In3GaP4 in Cm, +1.5% biaxial strain in the (001) plane, other dimensions held; r2SCAN meta-GGA; hole mass (harmonic mean over directions): 0.187 m_e
La<sub>2</sub>ScAlO<sub>6</sub> in R-3, +1% uniaxial strain along [1-100], other dimensions held; DFT (PBEsol); energy relative to the unstrained cell: 0.578 meV/atom; uniaxial stress, positive in tension: 2.964 GPa
trigonal tellurium in P3<sub>1</sub>21, -1.2% uniaxial strain along [1-100]; MACE-MPA-0+D3(BJ) (machine-learned potential) (remark: doubtful: it relaxed to a cell whose proportions differ from the given one's by over 8%); energy relative to the unstrained cell: 0.260 meV/atom; uniaxial stress, positive in tension: -0.217 GPa
In4TeSeS2 in P3m1, +2% biaxial strain in the (0001) plane; PBE+D3(BJ); volume: 29.9 Å³/atom
MnGe<sub>3</sub>S<sub>2</sub>Se<sub>2</sub> in Imm2; DFT (PBEsol); largest spin moment on one atom: 4.198 μB
rutile GeO2 in P42/mnm, +0.75% uniaxial strain along [110]; PET-OMat-S (machine-learned potential); volume: 9.8 Å³/atom; vs observed: unstrained GeO2 (P42/mnm): volume 9.22 Å³/atom (diffraction)
AuNi3In2 in P-6m2; RPBE; energy of formation: -0.13 eV/atom
gadolinium oxyselenide in I4/mmm; DFT (PBEsol); net moment: 2.80 μB/atom
Ba<sub>2</sub>NF in P-3m1, +4.5% biaxial strain in the (0001) plane; DFT (PBE); static permittivity: 36.8
1T-nickel ditelluride in P-3m1, -1.5% biaxial strain in the (10-10) plane; PBE+D3(BJ); lattice constant c: 5.044 Å; density: 8.131 g/cm³; mean distance to the nearest neighbour: 2.564 Å; shortest distance from Te to its first shell of neighbours: 2.564 Å; longest distance from Te to its first shell of neighbours: 2.576 Å; strain normal to the (10-10) plane: 1.210 %; vs observed: unstrained NiTe2 (CdI2 type (C6), P-3m1): a = 3.86, c = 5.3 Å; unstrained NiTe2 (melonite, P-3m1): density 7.575 g/cm³ (X-ray density)
Hf2WMo2C5 in R-3m, -2% biaxial strain in the (0001) plane; PET-OMat-S (machine-learned potential); energy relative to the unstrained cell: 14.23 meV/atom; mean in-plane stress, positive in tension: -10.40 GPa
BaCr<sub>2</sub>P<sub>4</sub>O<sub>14</sub> in P-1; PBE+U; energy of formation: -2.81 eV/atom